Task: estimate the DFT (r2SCAN) result for SrSi2 in P6/mmm.
Answer: transport spin polarisation P_t (negative for minority spin) 0.00 %, smallest unscreened plasma frequency for any polarisation direction 3.30 eV, maximum plasma frequency over all directions 6.89 eV, product of bulk resistivity and electron mean free path 10.8 10⁻¹⁶ Ω m², resistivity × electron MFP, best axis 8.1 10⁻¹⁶ Ω m² and highest ρλ among the transport axes 31.1 10⁻¹⁶ Ω m²

Task: estimate the DFT (r2SCAN) result for the FeSc₆Sb₂(21-30) surface in P-62m.
Answer: surface energy per unit area 1.11 J m-2

Task: estimate the DFT (r2SCAN) result for Sc4Hf3O12 in P-1.
Answer: E_form -3.81 eV atom⁻¹

Task: estimate the the RPA on a reaction (on r2SCAN's orbitals, with some energies from r2SCAN) result for AlInN₂ in Pna2₁ (reaction: release_N2) (remark: from its rivals).
Answer: energy cost of N₂ loss within the random-phase approximation (RPA) 0.15 eV per molecule

Task: estimate the r2SCAN+rVV10 result for delta-AlK₃F₆.
Answer: E_form -3.47 eV atom⁻¹
Experimentally, AlK3F6 (I41/a) has a formation enthalpy of -3330 kJ/mol, or -3.45 eV/atom (298 K, thermochemical tables).

Q: What does r2SCAN, from the Fermi surface give for YCa₄Se₅ in I4/mmm?
A: The ⟨ħω_p⟩ is 2.55 eV.

Task: estimate the DFT (r2SCAN) result for BiSbTeSe₂ in R3m.
Answer: crystal density 6.57 g/cc, energy relative to competing phases 1 meV/atom and cohesive energy per atom 2.74 eV atom⁻¹

Q: What does G0W0 from r2SCAN give for cubic PbHfO3 in Pm-3m?
A: The p-type Fermi surface complexity factor N_v*K* from G0W0 is 4.2, the G0W0 hole effective mass along the lightest direction is 1.11 m0, the m_h* (G0W0, heaviest direction) is 1.11 m0, the assured hole Fermi-surface complexity factor N_v*K* at the G₀W₀ level is 3.0 and the assured DOS mass m_d* for holes from G₀W₀ is 1.10 m0.

Q: What does DFT (PBEsol) give for the Zr₂Ge(112) surface in I4/mcm?
A: The work function is 3.56 eV.

Q: What does r2SCAN+rVV10 with independent particles and HSE06's gap, at long wavelengths give for BeZnTe₂ in P-4m2?
A: The long-wavelength birefringence in the independent-particle approximation is 0.019 and the long-wavelength refractive index (IPA) is 2.68.

Task: estimate the r2SCAN+rVV10 result for ZnCdTeSe in R3m.
Answer: V/N 28.2 Å³/atom

Task: estimate the DD-r2SCANH with spin-orbit coupling result for beta-ZnP2 in P21/c.
Answer: calculated energy gap 1.51 eV
As measured, it has a band gap of 1.6 eV (a direct gap, at an unstated temperature, from exciton absorption spectra).

Q: What does DFT (r2SCAN) give for La2Rh6B in Fm-3m?
A: The net magnetization is 0.00 μ_B/atom.

Task: estimate the DFT (r2SCAN) result for β-MoZnO₄.
Answer: high-frequency dielectric constant ε_∞ (r2SCAN) 5.54

Q: What does r2SCAN+rVV10 give for Ge8Te7S in R3m?
A: The phononic thermal conductivity κ_ph parallel to the crystallographic a axis at 300 K from the BTE at the r2SCAN level is 2.13 W m-1 K-1, the lattice thermal conductivity along the b axis at 300 K (BTE, r2SCAN) is 2.13 W m-1 K-1, the lattice thermal conductivity along the c axis at 300 K (BTE, r2SCAN) is 1.37 W m-1 K-1, the MFP below which phonons contribute 50% of κ_lat at 300 K (r²SCAN, BTE) is 16.5 nm, the isotopically pure average lattice thermal conductivity at 300 K (r2SCAN, BTE) is 1.90 W m-1 K-1 and the fractional four-phonon contribution to the inverse lifetime of heat-carrying phonons at 300 K from Boltzmann transport theory at the r2SCAN level is 9.6 %.

Task: estimate the DFT (r2SCAN) result for BaGa2Ge2O8 in P21/c.
Answer: MFP below which phonons contribute 50% of κ_lat at 300 K (r²SCAN, BTE) 37.7 nm and fractional four-phonon contribution to the inverse lifetime of heat-carrying phonons at 300 K from Boltzmann transport theory at the r2SCAN level 16.3 %

Task: estimate the DFT (r2SCAN) result for RuCdO₄ in P2/c.
Answer: net magnetization 0.00 μ_B/atom

Q: What does r2SCAN+rVV10 give for Sn₂NiSc₃ in Pnma?
A: The E_form is -0.68 eV atom⁻¹.

Task: estimate the DFT (r2SCAN) result for LiThRh2 in P4/mmm.
Answer: V/N 17.3 Å³/atom

Task: estimate the phonons alone in r2SCAN, at 300 K result for Zn₃Sr₄Ge in C2/m (spin-orbit: if heavy).
Answer: resistivity due to electron-phonon scattering at 300 K 60.60 μΩ cm and electron MFP at 300 K (r²SCAN, incl. SOC correction if any) 5.6 nm

Task: estimate the hybrid DFT (HSE06) result for Ta₂Ca₄O₉ in P-3c1.
Answer: calculated direct band gap 6.31 eV, crystal density 5.47 g/cc and energy relative to competing phases -33 meV/atom

Q: What does DFT (r2SCAN) give for Fe₂HoSi₂ in I4/mmm?
A: The width of the photon-energy range with indefinite permittivity is 0.00 eV, the chroma C* is 7, the L* is 73, the colour coordinate a* is -1, the color coordinate b* is 7 and the minimum ħω_p over polarizations is 3.52 eV.

Task: estimate the DFT (r2SCAN) result for the (001) surface of Zr5N2 in C2/c.
Answer: surface energy per unit area 2.21 J m-2

Q: What does r2SCAN+rVV10 give for HgMgSe₂ in I-42d?
A: The E_form is -0.83 eV atom⁻¹.